compound; symmetry; case; method; cell volume per atom [Å³ per atom]; measured
tetragonal KTlCl4; No. 88; +4.5% biaxial strain in the (100) plane; HSE06; 33.8; unstrained KTlCl4 (I41/a): volume 30.33 Å³/atom (diffraction)
cubic Cs2ScRuO6; No. 225; -; r2SCAN; 14.0; -
Cr3AgO8; C2/m; -; PBEsol; 13.1; -
tetragonal Sc3Cu4; No. 139; -1.6% biaxial strain in the (001) plane; HSE06; 16.4; -
orthorhombic Hf2Zr4CoSn2; No. 38; -; HSE06; 21.0; -
L12 TiPd3; -; -; HSE06; 14.7; volume 13.94 Å³/atom (diffraction)
LiZnCdGaSe4; I-4; +0.75% biaxial strain in the (110) plane; PET-OMat-S (machine-learned potential); 25.5; -
tetragonal CaAu2Sn7; No. 139; -; r²SCAN+rVV10; 25.8; -